DFT results

Calculations on N2TaV [Imm2, #44] with DFT-PBE (remark: doubtful) yield a density of states within about 0.2 eV of the Fermi level of 0.090 states/eV per atom.
With PET-OMat-S (machine-learned potential), we obtain for Cu2SnPd [P-6m2] a volume of 17.2 Å³ per atom.
Calculations on MoTaTiW5 [R3m, #160] with DFT-r2SCAN yield a density of 16.03 g/cm³, a mean distance to the nearest neighbour of 2.724 Å, a lattice constant a of 4.504 Å, a lattice constant c of 22.00 Å and a mean distance from the Ti site to its 8 nearest neighbours of 2.767 Å.
Calculations on CdCu2O3 [I-4m2, #119] with DFT-PBE yield a net moment of 0.33 μB per atom.
Calculations on 2H-silicon carbide [P63mc, #186] (+1.5% biaxial strain parallel to (0001)) with DFT-PBEsol yield an energy relative to the unstrained cell of 7.728 meV/atom and a mean in-plane stress, positive in tension of 8.486 GPa.
Calculations on Heusler MnNi2Ge [Fm-3m] with DFT-PBEsol yield a density of states within about 0.2 eV of the Fermi level of 0.666 states/eV per atom, a mean Fermi velocity of 4.046 10⁵ m/s, a spin polarisation near the Fermi level of -26.15 % and a largest spin moment on one atom of 3.331 μB.
Calculations on CoCu2MnO4 [I-4m2, #119] (+1% biaxial (001) strain at constant perpendicular cell length) with DFT-PBEsol (remark: doubtful) yield a density of states within about 0.2 eV of the Fermi level of 0.463 states/eV per atom, a spin polarisation near the Fermi level of 26.84 % and an energy relative to the unstrained cell of 2.522 meV/atom.
With HSE06@PBE, we obtain for GeO8Sn3 [C2/m, #12] (-3% uniaxial deformation along [100]) a calculated smallest direct gap of 2.348 eV.
With GFN1-xTB (tight binding), we obtain for Si2Sn [P-3m1, #164] a volume of 24.9 Å³ per atom.
Calculations on C2FV3 [P-4m2, #115] (at the lattice parameters of Ti3C2F) with DFT-PBE yield a density of states within about 0.2 eV of the Fermi level of 0.945 states/eV per atom, a spin polarisation near the Fermi level of 49.65 % and a largest spin moment on one atom of 0.911 μB.
With DFT-PBEsol, we obtain for Co2Fe3 [I4/mmm, #139] (+1.5% biaxial strain parallel to (001)) a strain normal to the (001) plane of -1.616 %.
Calculations on CdSeSnTe [P-6m2, #187] with TPSS (remark: doubtful) yield a density of states within about 0.2 eV of the Fermi level of 0.080 states/eV per atom.
Calculations on tetragonal BaTiO3 [P4mm] with DFT-r2SCAN yield a volume of 13.0 Å³ per atom. In experiments on BaTiO3 (P4mm), the volume is 12.86 Å³/atom (diffraction).
Calculations on m-hafnia with r²SCAN+rVV10 (remark: doubtful: it includes the strain energy of another functional's geometry) yield an energy relative to the fluorite structure of -73.57 meV/atom.
Calculations on B2 LuAu [Pm-3m] (-1% biaxial strain in the (111) plane) with DFT-PBE yield a calculated band gap of 0.00 eV. As measured, unstrained LuAu (CsCl type, Pm-3m) has a band gap of 0 eV (a metal, no gap).
With DFT-PBEsol, we obtain for K2O6SbTa [Fm-3m, #225] a mean electron mass of 0.36 electron masses.
With MACE-MPA-0 (machine-learned potential), we obtain for Cd4S3Se [Pmm2] (+0.8% biaxial strain in the (001) plane) a volume of 27.3 Å³ per atom.
Calculations on Ge3Si [P3m1, #156] (+1.2% uniaxial deformation along [1-100]) with DFT-PBE yield an energy relative to the unstrained cell of 1.208 meV/atom and a uniaxial stress, positive in tension of 1.488 GPa.
Calculations on α-silicon nitride (+0.5% biaxial strain parallel to (11-20)) with MACE-MPA-0 (machine-learned potential) yield a volume of 10.7 Å³ per atom. Experiment gives unstrained Si3N4 (P31c) a volume of 10.49 Å³/atom (diffraction).
Calculations on AlGa3O6 [R3, #146] (+1.6% biaxial strain parallel to (10-10)) with PBE+D3 yield a mean electron mass of 0.26 electron masses.
With rSCAN, we obtain for YNbO4 (yttrium niobate) [P-4m2, #115] (remark: doubtful: it includes the strain energy of another functional's geometry) an energy of formation of -3.25 eV per atom.
Calculations on AgOSeY [R3m, #160] with DFT-PBE yield a density of states within about 0.2 eV of the Fermi level of 0.015 states/eV per atom.
With PET-MAD-S 1.6 (machine-learned potential), we obtain for Ag2AlLi [Fm-3m, #225] a lowest optical phonon at the zone centre (negative if imaginary) of 103.9 cm⁻¹.
Calculations on Zn3As2 [P42/nmc] with DFT-r2SCAN yield a volume of 20.3 Å³ per atom. In the lab, it shows a volume of 20.33 Å³/atom (diffraction).
Calculations on InGaAlAs3 [Imm2] with DFT-PBE (remark: doubtful: the gap is so narrow that the bands may be inverted) yield a mean electron mass of 0.02 electron masses.
Calculations on TlSe-type GaInSe2 (-1.5% biaxial strain parallel to (110)) with DFT-PBEsol yield a volume of 24.1 Å³ per atom.
With DFT-PBE, we obtain for Be2Ge2Na [P4/nmm, #129] a volume of 15.7 Å³ per atom.
With DFT-PBE, we obtain for Al4Sr [I4/mmm, #139] (-3% uniaxial deformation along [001]) a lowest optical phonon at the zone centre (negative if imaginary) of 36.25 cm⁻¹.
Calculations on CMoW [I-4m2, #119] (+0.8% uniaxial deformation along [110]) with SevenNet-l3i5 (machine-learned potential) yield an energy relative to the unstrained cell of 0.486 meV/atom and a uniaxial stress, positive in tension of 1.495 GPa.
Calculations on Sm11Ni4In9 [Cmmm] with DFT-PBE (remark: 4f levels left out) yield a calculated gap between filled and empty bands at the mesh's k-points, which can be wider than the band gap (0 if under 0.1 eV) of 0.00 eV.
Calculations on AlGaInSb3 [P1, #1] (Cm configuration, 71% heteroatomic pairs) with PET-OMat-S (machine-learned potential) yield a volume of 32.1 Å³ per atom.
With LAK, we obtain for NbAs (niobium arsenide) [I41md, #109] a volume of 18.3 Å³ per atom. Experimentally, it has a volume of 17.39 Å³/atom (diffraction).